Computed values

Compound	Symmetry	System	measured	Theory	Remark	Net magnetic moment [μB per atom]
VCl	Fm-3m	-	-	r2SCAN meta-GGA	not the ground state	1.94
cubic VCaO3	-	at a pressure of 12 GPa	-	r2SCAN meta-GGA	doubtful	0.12
magnetite (Fe3O4)	-	-	saturation moment per atom 0.583 μB (magnetite, saturation moment per formula unit)	WC	-	0.57
rhombohedral CrKSe2	R-3m, #166	-	saturation moment per atom 0.6825 μB (in a saturating field, 2 K, vibrating-sample magnetometry)	SCAN	-	0.75
antiperovskite AlMn3N	-	-	-	SCAN	-	1.85
Na3FeO4	Pmn21	+0.8% biaxial strain in the (001) plane	-	LDA+U	-	0.38
tetragonal MnBa2HgO4	P4/mmm, #123	-	-	DFT (PBEsol)	-	0.37
rhombohedral ZrFeO3	R3c, #161	-	-	PBE+U	-	0.00
tetragonal VWO4	I-4m2, #119	-	-	optB88-vdW	-	0.42
orthorhombic Co2PdB	Pnma, #62	constrained to the FeCo2B lattice	-	SCAN	-	0.69
tetragonal AlFe2Mn	I4/mmm, #139	biaxial ε∥ = +0.75%, (100) plane	unstrained AlFe2Mn (L2_1, Fm-3m): saturation moment per atom 0.395 μB	DFT (PBE)	-	0.00
Fe3SbO7	R3m	-	-	DFT (PBE)	-	1.33
awaruite (Ni3Fe)	-	under uniaxial strain of +1.5% in the [111] direction, other dimensions fixed	unstrained Ni3Fe (Cu3Au type, Pm-3m): saturation moment per atom 1.2 μB (0 K, ordered state)	DFT (PBEsol)	-	1.20
tetragonal CoAg2Li4O4	P42/nmc, #137	-	-	r2SCAN meta-GGA	-	0.27
rhombohedral Cr4CaS8	R-3m, #166	magnetic ordering: ferromagnetic	-	DFT (PBE)	-	0.77
rock salt EuO	-	-	saturation moment per atom 3.4 μB (ground state)	DFT-LDA	-	3.45
orthorhombic NiMnCoFe	Pmmm, #47	[100] axis strained uniaxially by -1%	unstrained NiMnCoFe (fcc, Fm-3m): saturation moment per atom 0.19 μB (as-cast, not at 0 K)	DFT-LDA	-	0.95
B-phase VO2	-	under uniaxial strain of -3% in the [100] direction, other dimensions fixed	-	vdW-DF-cx	-	0.33
V3Te2Se	P-6m2	-	-	DFT (PBE)	-	0.98
AgCrMn3O8	C2/m	-	-	DFT (PBE)	-	0.00
orthorhombic NiPd2Rh	Pmm2, #25	constrained to the CoPd2Ni lattice	-	optB88-vdW	-	0.28
orthorhombic Ni2CoMn	Pmmm, #47	under uniaxial strain of +1% in the [001] direction, other dimensions fixed	-	PW91	-	0.00
Co3Zn2O8	P63mc	-1% biaxial strain in the (0001) plane	-	DFT (PBEsol)	-	0.23
orthorhombic Ni2CoPtB2	Fmm2, #42	-	-	r2SCAN meta-GGA	-	0.23